CdLu$_{2}$SiO$_{6}$ (space group No. 148) by PBEsol → volume 11 Å³/atom
B2 RuAl, -0.75% equibiaxial strain in (110) by r²SCAN → volume 13 Å³/atom [experimental value: unstrained RuAl (Pm-3m): volume = 13.39 Å³/atom (diffraction)]
Ca2Pd3Ga (space group R-3m) by HSE06 → volume 19 Å³/atom
ordered Cd$_{0.75}$Zn$_{0.25}$Se$_{0.75}$Te$_{0.25}$ (space group No. 6), -0.8% equibiaxial strain in (010) by PET-MAD-S 1.6 (machine-learned potential) → volume 29 Å³/atom
Ba$_{2}$In$_{6}$BiSb (space group No. 38) by PBEsol → volume 31 Å³/atom
KScCdF6 (space group P312) by r2SCANh → volume 17 Å³/atom
ordered Hg$_{0.4}$Cd$_{0.6}$S (space group No. 160) by HSEsol → volume 25 Å³/atom
Ca$_{2}$AsN$_{3}$ (space group No. 36) by r²SCAN → volume 15 Å³/atom
BaGeF$_{4}$ (space group No. 38) by r2SCAN+rVV10 → volume 18 Å³/atom
PdGa (space group No. 221) by HSE06 → volume 15 Å³/atom [experimental value: PdGa (P213): volume = 14.68 Å³/atom (295 K, diffraction)]
MnGaAl (space group No. 131) by r²SCAN (remark: doubtful) → volume 16 Å³/atom
TaNbC (space group P-1) by vdW-DF2 → volume 15 Å³/atom